PBE predicts that WC-type NbN [P-6m2] has a cell length a of 2.954 Å, a cell length c of 2.875 Å, a density of 8.169 g/cm^3, a ⟨d_NN⟩ of 2.231 Å and a shortest interatomic distance of 2.231 Å. When it is measured, a = 2.94, c = 2.79 Å (diffraction). When NbN (B1 (NaCl), Fm-3m) is measured, the density is 8.43 g/cm³.
r2SCAN gives a Si dopant on a P site (SiP) (site 3 of 6) in tantalum niobium phosphide TaNbP₂ [Cm] (1 out of 18) a cell length a of 15.20 Å, a cell length b of 3.331 Å, a cell length c of 10.04 Å, a mean dopant-site bond length (CN = 6) of 2.566 Å and a relative change in mean atomic volume of 0.342 %.
PBE gives a Cd dopant on an In site (CdIn) (site 1 of 6) in In₆PAs₃Sb₂ [P3m1] (1 out of 18) a cell length a of 4.418 Å, a cell length c of 21.92 Å, a mean dopant-site bond length (CN = 4) of 2.724 Å and a relative change in mean atomic volume of -0.432 %.
PBEsol gives a Zn dopant on a Ga site (ZnGa) (site 1 of 2) in gallium aluminum nitride GaAl₂N₃ [Cm] (1 out of 6) a cell length a of 11.52 Å, a cell length b of 3.127 Å, a cell length c of 7.444 Å, a mean dopant-site bond length (CN = 4) of 2.001 Å and a relative change in mean atomic volume of 0.296 %.
PBE gives a Pt dopant on a Ni site (PtNi) in RuNi intermetallic [R3̄m] (1 out of 16) a cell length a of 2.625 Å, a cell length c of 12.71 Å, a mean dopant-site bond length (CN = 12) of 2.655 Å and a relative change in mean atomic volume of 1.138 %.
r2SCAN+D3(BJ) gives I substituting for Te (next to 2 Bi and 1 Sb) in BiSbSeTe2 [P2/m] (12.5% I) a cell length a of 7.508 Å, a cell length b of 4.268 Å, a cell length c of 10.45 Å, a mean dopant-site bond length (CN = 3) of 3.217 Å and a relative change in mean atomic volume of 1.745 %.
PBEsol gives MnP-type iron(III) phosphide [Pnma] a cell length a of 5.099 Å, a cell length b of 3.005 Å and a cell length c of 5.709 Å. When FeP (Pnma) is measured, a = 5.197, b = 3.099, c = 5.794 Å (orthorhombic MnP-type, 300 K, Pnma setting, diffraction, on the paper's own axes).
PBEsol gives a Zn dopant on a Li site (ZnLi) (site 1 of 2) in lithium scandium indium oxide Li₂ScInO₄ [I4̄m2] (1 out of 8) a cell length a of 4.287 Å, a cell length c of 9.292 Å, a mean dopant-site bond length (CN = 4) of 2.122 Å and a relative change in mean atomic volume of 1.942 %.